Calculated properties

Q: What does OFR2 give for YbAu2 in P6/mmm?
A: The volume is 21 Å³/atom.
When YbAu2 (I4/mmm) is measured, the volume is 19.54 Å³/atom (diffraction).

Q: What does PBEsol give for ZrAl2N in Cmmm, #65?
A: The volume is 14 Å³/atom.